As measured, W2B (I4/mcm) has a = 5.564, c = 4.74 Å (γ, tetragonal) and a density of 17.09 g/cm³.
Q: What does PBE give for tetragonal tungsten hemiboride (#140)?
A: The lattice constant a is 5.581 Å, the lattice constant c is 4.782 Å, the density is 16.88 g/cm³, the mean distance to the nearest neighbour is 2.391 Å and the shortest distance between two atoms is 2.391 Å.

As measured, CdS (P63mc) has a = 4.136, c = 6.714 Å and a density of 4.87 g/cm³.
Task: estimate the r²SCAN result for wurtzite CdS (P63mc).
Answer: lattice constant a 4.164 Å, lattice constant c 6.766 Å, density 4.723 g/cm³, mean distance to the nearest neighbour 2.544 Å and mean distance from Cd to its 4 nearest neighbours 2.546 Å

Q: What does PBEsol give for tetragonal Sn$_2$AgMg$_2$ (#141)?
A: The lattice constant a is 4.692 Å, the lattice constant c is 20.97 Å, the density is 5.668 g/cm³, the mean distance to the nearest neighbour is 2.813 Å and the shortest distance between two atoms is 2.787 Å.

Task: estimate the PBE result for P substituting for Ge (next to 4 Sn) in Sn3Ge2Si (P3m1) (12.5% P).
Answer: lattice constant a 4.360 Å, lattice constant c 10.66 Å, mean distance from the doped site to its 4 nearest neighbours 2.662 Å and change in volume per atom 0.287 %

Task: estimate the r2SCAN+D3(BJ) result for Se-site P (P$_{Se}$) in trigonal TiZrS$_3$Se (#156) (1/4 substitution).
Answer: lattice constant a 3.577 Å, lattice constant c 11.50 Å, mean distance from the doped site to its 3 nearest neighbours 2.460 Å and change in volume per atom -1.870 %

Q: What does PBEsol give for a film with its surfaces parallel to the (110) planes of scandium(III) nitride (~10 Å thick)?
A: The lattice constant a is 3.163 Å, the lattice constant b is 4.473 Å, the mean distance to the nearest neighbour is 2.108 Å and the height between the outermost atoms is 7.659 Å.

Task: estimate the PBE result for C-site N (N$_{C}$) (site 5 of 5) in trigonal Sn$_2$Si$_3$C$_5$ (#156) (1/15 substitution).
Answer: lattice constant a 3.304 Å, lattice constant c 13.51 Å, mean distance from the doped site to its 4 nearest neighbours 2.003 Å and change in volume per atom -0.199 %

Task: estimate the PBE result for S-site Se (Se$_{S}$) (next to 3 Zn) in a sheet of zinc thioindate (1/16 substitution).
Answer: lattice constant a 3.936 Å, height between the outermost atoms 9.980 Å, mean distance from the doped site to its 3 nearest neighbours 2.403 Å and change in area per atom 0.877 %

Task: estimate the PBE+D3(BJ) result for monoclinic TiHfS$_4$ (#10).
Answer: lattice constant a 5.637 Å, lattice constant b 3.490 Å, lattice constant c 6.039 Å, density 4.956 g/cm³, mean distance to the nearest neighbour 2.449 Å and β of the conventional cell 90.05 °

In experiments on InNaCs2F6 (Fm-3m), a = 8.905 Å (diffraction).
Task: estimate the PBE result for InNaCs$_2$F$_6$ double perovskite.
Answer: lattice constant a 9.063 Å

Task: estimate the PBEsol result for monoclinic Zn$_2$MgO$_3$ (#8).
Answer: lattice constant a 11.78 Å, lattice constant b 3.259 Å, lattice constant c 7.643 Å and β of the conventional cell 104.1 °

Task: estimate the PBE+D3(BJ) result for monoclinic Mo$_2$TiWTe$_8$ (#6).
Answer: lattice constant a 6.413 Å, lattice constant b 3.464 Å, lattice constant c 13.11 Å, density 8.259 g/cm³, mean distance to the nearest neighbour 2.733 Å and β of the conventional cell 94.13 °

Q: What does PBE give for orthorhombic Ni$_2$PtFe$_3$ (#65)?
A: The lattice constant a is 3.664 Å, the lattice constant b is 10.86 Å, the lattice constant c is 3.687 Å, the density is 10.86 g/cm³, the mean distance to the nearest neighbour is 2.536 Å and the shortest distance between two atoms is 2.496 Å.

Task: estimate the PBE result for GeSiS4 (I-4).
Answer: lattice constant a 5.725 Å and lattice constant c 8.903 Å

Q: What does PBEsol give for Ge2BiSbTe5 (P1)?
A: The lattice constant a is 7.384 Å, the lattice constant b is 7.469 Å and the lattice constant c is 11.29 Å.

Task: estimate the PBEsol result for N-site As (As$_{N}$) in trigonal Ga$_3$NP$_2$ (#156) (1/4 substitution).
Answer: lattice constant a 3.707 Å, lattice constant c 9.049 Å, mean distance from the doped site to its 4 nearest neighbours 2.438 Å and change in volume per atom 5.021 %